First-principles data

Ga₂PSb in R3m, rhombohedral
functional: LDA
volume: 23.6 Å³/atom

TeO₂ (tellurium dioxide) in Fdd2, orthorhombic
functional: HISS
calculated smallest direct gap: 5.783 eV
measured: TeO2 (alpha-TeO2 (paratellurite), P41212): smallest direct gap = 3.79 eV (powder, diffuse reflectance spectroscopy)